DFT results

When BaSrFeH6 (space group F-43m, cubic) is calculated with DFT (PBEsol) (remark: doubtful), the static εr is 11.8.
When PbSi (space group Fm-3m) is calculated with RPBE, the density of states within about 0.2 eV of the Fermi energy is 0.582 states/eV per atom and the average vF is 13.40 10⁵ m/s.
When TiZr2O6 (space group Immm, orthorhombic) (at a pressure of 7.5 GPa) is calculated with DFT-LDA, the first-shell Ti bond distance (max.) is 2.095 Å and the relative volume change is -2.570 %.
We ran DFT (PBE) on Ca2CoGe3 (space group P6/mmm, hexagonal) and found that its formation energy per atom is 0.31 eV per atom.
When Al2AsN (space group Cm, monoclinic) (-0.5% isotropic strain within the (010) plane) is calculated with SevenNet-l3i5 (machine-learned potential), the ΔE vs. the undeformed cell is 0.369 meV atom⁻¹ and the average in-plane stress (σxx + σyy)/2 (tensile > 0) is -0.754 GPa.
When InGaSSe (space group R3m) (-3% uniaxial strain along [11-20]) is calculated with DFT-LDA, the reciprocal of the direction-averaged inverse hole effective mass is 0.262 m0.
When SiWO5 (space group I4mm) is calculated with SevenNet-0+D3(BJ) (machine-learned potential), the average volume per atom is 15.1 Å^3/atom.
We ran PET-OMat-S (machine-learned potential) on CdMgZn2Se4 (space group P-42m, tetragonal) (+2.4% isotropic strain within the (110) plane) and found that its ΔE vs. the undeformed cell is 8.561 meV atom⁻¹ and its average in-plane stress (σxx + σyy)/2 (tensile > 0) is 2.152 GPa.
We ran DFT-LDA on ScN (space group P6_3mc, hexagonal) (same cell size and shape as InN) and found that its calculated direct band gap is 2.809 eV. When unstrained ScN (rock-salt, Fm-3m) is measured, the smallest direct gap is 2.1 eV.
When InAlO3 (space group R32) (+2% biaxial strain in the (10-10) plane) is calculated with HSE06@PBE, the calculated band-gap energy is 4.02 eV.
We ran DFT-LDA on WC-type TaC (space group P-6m2, hexagonal) and found that its formation energy per atom is -0.25 eV per atom. As measured, TaC (Fm-3m) has a formation enthalpy of -35 kcal/mol (298 K).
We ran MACE-MPA-0 (machine-learned potential) on TaNb2N3 (space group Immm, orthorhombic) and found that its average volume per atom is 11.2 Å^3/atom.
When cubic Mg2Sn (at a pressure of 2 GPa) is calculated with r2SCAN meta-GGA, the average volume per atom is 24.6 Å^3/atom. Experimentally, Mg2Sn (Fm-3m) at ambient pressure has a volume of 25.73 Å³/atom (diffraction).
We ran PET-OMat-S+D3(BJ) (machine-learned potential) on InGaSeTe (space group P-6m2, hexagonal) (+0.5% isotropic strain within the (0001) plane) and found that its average volume per atom is 29.9 Å^3/atom.
When HfVO4 (space group I-4m2, tetragonal) (-2% isotropic strain within the (001) plane) is calculated with PET-OMat-S (machine-learned potential), the ΔE vs. the undeformed cell is 8.530 meV atom⁻¹ and the average in-plane stress (σxx + σyy)/2 (tensile > 0) is -5.061 GPa.
When MoSiC2 (space group P3m1, trigonal) is calculated with MACE-MPA-0 (machine-learned potential), the average volume per atom is 11.5 Å^3/atom.
When ZrGeSi (space group C2/c, monoclinic) is calculated with DFT (PBE), the density of states within about 0.2 eV of the Fermi energy is 0.318 states/eV per atom.
When BaZrAl8 (space group C2/m) is calculated with TPSS, the density of states within about 0.2 eV of the Fermi energy is 0.375 states/eV per atom.
We ran DFT-LDA on hexagonal MoP (-2.4% isotropic strain within the (0001) plane) (remark: without LO-TO splitting) and found that its maximum zone-center phonon frequency (no LO-TO splitting) is 440 cm⁻¹. Experimentally, unstrained MoP (P-6m2) has a highest zone-centre phonon of 409 cm⁻¹ (single crystal, Raman at room temperature).
We ran PBE+D3(BJ) on ScSbSeTe2 (space group R3m, rhombohedral) and found that its average volume per atom is 27.7 Å^3/atom.
When Mg7ZnO8 (space group P2/m, monoclinic) (+1.5% isotropic strain within the (010) plane) is calculated with revPBE+D3(BJ), the calculated direct band gap is 3.483 eV.
We ran rev-vdW-DF2 on WMo3Te8 (space group Imm2, orthorhombic) (+1% uniaxial deformation along [100], cell otherwise fixed) and found that its reciprocal of the direction-averaged inverse hole effective mass is 1.439 m0, its ΔE vs. the undeformed cell is 0.906 meV atom⁻¹ and its longitudinal stress in uniaxial tension (+) or compression (−) is 1.219 GPa.
We ran DFT-LDA on Sb2Te3 (space group R-3m, rhombohedral) (uniaxial [11-20] strain of +0.75%) (remark: without LO-TO splitting) and found that its maximum zone-center phonon frequency (no LO-TO splitting) is 166 cm⁻¹. Experimentally, unstrained Sb2Te3 (rhombohedral, R-3m) has a highest zone-centre phonon of 165 cm⁻¹ (Raman spectroscopy).
We ran r2SCAN meta-GGA on half-Heusler MnPtSn (at a pressure of 12 GPa) and found that its wavenumber of the lowest-lying optical phonon at the Brillouin zone centre (negative if imaginary) is 189.2 cm⁻¹.